DFT results

Within r2SCAN, Ca2 O6 Re1 Sc1 (Fm-3m, No. 225) (remark: doubtful) is found to have a degree of spin polarisation around EF of 86.40 % and a maximum spin magnetic moment on a single atom of 1.560 μB.
Within PBEsol, Ca1 Cl2 (Fm-3m, No. 225) is found to have an average volume per atom of 24 Å3/atom. In the lab, Ca1 Cl2 (Pnnm) shows a volume of 28.09 Å³/atom (diffraction).
An atomically thin sheet of Hf1 S1 Te1 (double layer, interlayer rotation 180°, Te at the S top site) was studied in PBE, where its calculated Eg equals 0.0 eV.
Within PBE+D3(BJ), Se4 Sn1 Zr1 (P2/m, No. 10) is found to have an average distance d_avg from Se to the 3 nearest atoms of 2.719 Å.
Within r2SCAN, Ge1 Nb2 Si3 Ta2 (Pm, No. 6) is found to have a DOS near EF (about ±0.4 eV) of 0.387 states/eV per atom.
An atomically thin sheet of Cu1 I1 (bilayer, parallel stacking, I over I) was studied in PBEsol+D3(BJ)+SOC, where its ionisation energy equals 4.4 eV.
An atomically thin sheet of Hf1 Se2 was studied in PBE+D3(BJ), where its conduction band minimum below the vacuum level equals 5.0 eV.
An atomically thin sheet of Mo1 S2 (double layer, interlayer rotation 180°, S–S eclipsed across the interface) was studied in vdW-DF-cx, where its ionisation energy equals 5.7 eV.